First-principles data

| crystal | symmetry | system | theory | result | experiment |
|---|---|---|---|---|---|
| TaW<sub>2</sub>Mo<sub>2</sub>C<sub>5</sub> | P3m1 | - | MACE-MPA-0 (machine-learned potential) | cell volume per atom 10.5 A^3/atom | - |
| BiSb | P6<sub>3</sub>mc | - | PBE+D4 | Fermi-surface average of v<sub>F</sub> 3.419 10⁵ m/s; energy relative to the P2/m phase 205.5 meV atom⁻¹ | - |
| TiO2 | P3221 | - | mBJ | average electron effective mass 1.30 m_e | TiO2 (anatase, I41/amd): electron mass = 1 m_e (single crystal) |
| Fe<sub>5</sub>Co<sub>3</sub> | C2/m | -1.2% biaxial strain in the (001) plane | PBEsol | net spin moment 2.22 μ_B/atom | - |
| NbP | I41md | -1% biaxial strain in the (110) plane | PBE0 | computed energy gap 0.00 eV | unstrained NbP (I41md): band gap = 0 eV (a metal, no gap) |
| SrCaSn<sub>2</sub>O<sub>6</sub> | P4/mmm | - | r2SCAN | crystal density 5.814 g/cm^3; avg. NN distance r<sub>NN</sub> 2.181 angstrom; lattice constant a 4.038 angstrom; c-axis lattice parameter 8.075 angstrom; average of the 6 shortest interatomic distances from the Sn site 2.019 angstrom | - |
| Mg<sub>2</sub>Mn<sub>2</sub>Ta<sub>2</sub>O<sub>9</sub> | P-3c1 | - | PBE+U | net spin moment 0.00 μ_B/atom | - |
| orthorhombic SrSnO3 | Pnma | - | MACE-MPA-0 (machine-learned potential) | cell volume per atom 13.7 A^3/atom | volume = 13.07 Å³/atom (diffraction) |